Computed values

SOGGA predicts that FeSeS (space group Pmn21) has a transverse elastic wave velocity in the polycrystal of 4.306 km/s and an elastic Debye temperature θ_D of 584.1 K.
HISS+SOC predicts that Ra3CaO4 (space group Cmmm) has an average electron effective mass of 0.49 m0.
r2SCAN+rVV10 gives Zr3Se4TeS (space group Cm) (remark: doubtful) an average electron effective mass of 0.52 m0.
r²SCAN predicts that Sc2FeCuCo4C2 (space group I4/mmm) (remark: doubtful: the cells may be in different spin or electronic states, so their differences needn't come from the stated change) has an E_form of -0.07 eV atom⁻¹.
SevenNet-0 (machine-learned potential) predicts that RbKAuBi (space group Ama2) has an E_form of -0.44 eV atom⁻¹.
SOGGA predicts that LiYS2 (space group P-3m1) has a bulk elastic modulus of 49 GPa.
LDA gives Ba3S2Se (space group P-3m1) an atomic volume of 32.2 A^3/atom.
GGA-PBEsol gives ordered TiTaSi0.25Ge0.75 (space group Amm2) an E_form of -0.53 eV atom⁻¹.
r2SCAN+D3(BJ) predicts that PNO2F6 (space group Cmmm) (at a pressure of 0.5 GPa) (remark: without LO-TO splitting) has an ω_max(Γ) of 2455 cm^-1.
GFN1-xTB (tight binding) gives δ′-Ti2N (space group I41/amd) (-1% biaxial strain in the (001) plane) a lowest zone-center optical phonon frequency (negative if imaginary) of 196.0 cm^-1.
PET-OMat-S (machine-learned potential) gives LiMgInO3 (space group Imm2) an atomic volume of 10.6 A^3/atom.
GGA-PBEsol gives CsRbLi4AsP (space group Pmm2) (remark: doubtful) a relative permittivity ε_r (electronic contribution, averaged over directions) of 6.212 and a polarization-averaged long-wavelength refractive index of 2.492.
GGA-PBEsol gives rock-salt rubidium chloride an arithmetic mean of the Voigt and Reuss shear moduli of 8.44 GPa, a VRH Young's modulus of 21.67 GPa, an elastic modulus C11 of 39.39 GPa, an elastic modulus C12 of 5.39 GPa and an elastic modulus C44 of 5.06 GPa. Experimentally, it has a shear modulus of 7.8 GPa, a Young's modulus of 21 GPa (cubic, polycrystal, 293 K), a C11 of 36.24 GPa (cubic, single crystal, 300 K), a C12 of 6.1 GPa (rock salt, single crystal) and a C44 of 4.68 GPa (cubic, single crystal, 300 K).
r²SCAN gives ordered Rb0.5Na0.5NbO3 (space group Pm) (remark: doubtful: the cell's symmetry or starting geometry may have kept it from a lower structure) an average electron effective mass of 0.45 m0.
HSE06+D3 gives SbSBr (space group C2/m) an atomic volume of 27.9 A^3/atom. Measurements on SbSBr (Pnma) find a volume of 26.18 Å³/atom (diffraction).
HSEsol gives Mg3GeN (space group Pm-3m) a density of states within about 0.2 eV of the Fermi energy of 0.348 states/eV per atom.
WC predicts that ordered YAgTe0.5Se1.5 (space group Cm) (remark: doubtful: it includes the strain energy of another functional's geometry) has an E_form of -1.14 eV atom⁻¹.
SevenNet-0 (machine-learned potential) predicts that ScGaCO (space group R-3m) has an elastic modulus C44 of 61.23 GPa, a Voigt-Reuss-Hill Poisson ratio ν_VRH of 0.284, an aggregate compressional wave velocity V_P of 7.160 km/s, a transverse elastic wave velocity in the polycrystal of 3.931 km/s and an elastic Debye temperature θ_D of 567.9 K.
r²SCAN gives Sc2Pd2HgAu (space group Amm2) (remark: without LO-TO splitting) an ω_max(Γ) of 241 cm^-1.
GGA-PBEsol predicts that ordered CdS0.2Te0.4Se0.4 (space group P1) has an average electron effective mass of 0.06 m0.
LDA predicts that LaIrAl5 (space group P4/mmm) has an E_form of -0.60 eV atom⁻¹.
r2SCAN+D3(BJ) gives YVOSe2 (space group C2/m) (at a pressure of 2.5 GPa) an atomic volume of 17.2 A^3/atom.
r²SCAN gives Ru2Ni3Ag (space group P4/mmm) a lowest zone-center optical phonon frequency (negative if imaginary) of 86.81 cm^-1.
BEEF-vdW gives HfWGeSi3 (space group P4mm) a density of states within about 0.2 eV of the Fermi energy of 0.278 states/eV per atom.